DFT results

Within DD-RSH-CAM, MgLaAsO (P4/nmm) is found to have a computed smallest direct gap of 2.132 eV.

MoCu2 intermetallic (I4/mmm) (using the NbCu2 cell parameters) was studied in DFT-r2SCAN, where its mean distance to the nearest neighbour equals 2.611 Å and its mean distance from the Mo site to its 12 nearest neighbours equals 2.725 Å.

rubidium potassium oxide (RbKO2) (C2/c) (uniaxial strain ε = +0.75% along [001]) was studied in B1WC, where its computed smallest direct gap equals 3.685 eV.

Within DFT-PBEsol, anatase TiO2 (I41/amd) (+1% uniaxial strain along [110]) is found to have a lowest optical phonon at the zone centre (negative if imaginary) of 127.5 cm⁻¹, a mean lattice thermal conductivity at 300 K of 9.137 W/(m K), a lattice thermal conductivity across the c axis at 300 K of 11.11 W/(m K), a lattice thermal conductivity along the c axis at 300 K of 5.194 W/(m K) and a mean lattice thermal conductivity at 300 K with a single isotope of each element of 9.164 W/(m K). In experiments on TiO2 (I41/amd), the thermal conductivity is 13.9 W/(m K) (film, 345 nm, in the basal plane, 295 K, beam-offset time-domain thermoreflectance) and the thermal conductivity is 4.3 W/(m K) (film, 345 nm, along c, 295 K, time-domain thermoreflectance). In experiments on TiO2 (anatase, I41/amd), the thermal conductivity is 5.7 W/(m K) (300 nm polycrystalline sputtered film, through-thickness, electrical conductivity below 3 S/m, pulsed light heating thermoreflectance).

CrCu5 (P4/mmm) was studied in DFT-r2SCAN (remark: not the ground state; doubtful; without LO-TO splitting), where its top optical phonon equals 280 cm-1.

Within optPBE-vdW, Ca2Pd2Zn (C2/m) is found to have a density of states within about 0.4 eV of the Fermi level of 0.412 states/eV per atom.

PbCuGeAs3 (P1) was studied in DFT-r2SCAN, where its density equals 6.402 g/cm³, its mean distance to the nearest neighbour equals 2.441 Å, its lattice constant a equals 7.104 Å, its lattice constant b equals 7.114 Å, its lattice constant c equals 7.132 Å and its mean distance from Ge to its 4 nearest neighbours equals 2.477 Å.

Within optB88-vdW, RuRhZnSn intermetallic (F-43m) is found to have a lowest optical phonon at the zone centre (negative if imaginary) of 142.7 cm⁻¹.

Within DFT-r2SCAN, Ni3Pd intermetallic (Fmmm) is found to have a net moment of 0.7 μB/atom. Measurements on Ni0.75Pd0.25 (alloy, Fm-3m) find a saturation moment per atom of 0.59 μB.

Ge4SF6 (R3) (at 6 GPa) was studied in r2SCAN+D3(BJ), where its lattice constant a equals 8.092 Å, its lattice constant c equals 8.413 Å, its density equals 4.559 g/cm³, its mean distance to the nearest neighbour equals 1.931 Å, its shortest distance from Ge to its first shell of neighbours equals 1.846 Å and its longest distance from Ge to its first shell of neighbours equals 2.041 Å.

Within SG4, AgRbSb2S4 (C2) (remark: without LO-TO splitting) is found to have a top optical phonon of 352 cm-1.

Within SevenNet-l3i5 (machine-learned potential), lutetium sulfide (Lu3S4) (C2/m) is found to have a bulk modulus of 61 GPa.

magnesium mercury oxide (Mg2HgO3) (C2/c) was studied in MVS (remark: doubtful), where its hole mass (harmonic mean over directions) equals 0.886 m_e.

Within DFT-PBEsol, potassium lead tin phosphide (K2PbSnP2) (P3m1) is found to have a bulk modulus of 28 GPa.

Within r2SCAN+SOC, CsHS3 (P2_1) is found to have a computed band gap of 2.0 eV.

Sn2GePb5 (Cmm2) (+1% biaxial strain in the (001) plane) was studied in DFT-HSE06, where its volume equals 38 Å³/atom.